{"compound": "AgInTeSe", "space_group": "P1", "method": "PET-OMAD-S (machine-learned potential)", "mean atomic volume [Å^3/atom]": 23.9}
{"compound": "InAl2GaBAs5", "space_group": "Cm", "system": "+2% biaxial strain in the (001) plane", "method": "HSE", "mean atomic volume [Å^3/atom]": 22.3}
{"compound": "HgIn₄As₄O", "space_group": "R3m", "method": "r²SCAN", "mean atomic volume [Å^3/atom]": 26.4}
{"compound": "IrO2", "space_group": "P42/mnm", "method": "WC", "mean atomic volume [Å^3/atom]": 10.5, "lab value": "volume 10.68 Å³/atom (diffraction)"}
{"compound": "K₃Y₂LuTe₆", "space_group": "C2/m", "method": "r²SCAN", "mean atomic volume [Å^3/atom]": 35.3}
{"compound": "CaTl₂GeSe₄", "space_group": "I4̄2m", "method": "HSE", "mean atomic volume [Å^3/atom]": 29.0}
{"compound": "SrHgSi", "space_group": "P6₃/mmc", "method": "HSE", "mean atomic volume [Å^3/atom]": 26.3}
{"compound": "B₃AlN₃As", "space_group": "Pm", "method": "r²SCAN", "mean atomic volume [Å^3/atom]": 10.0}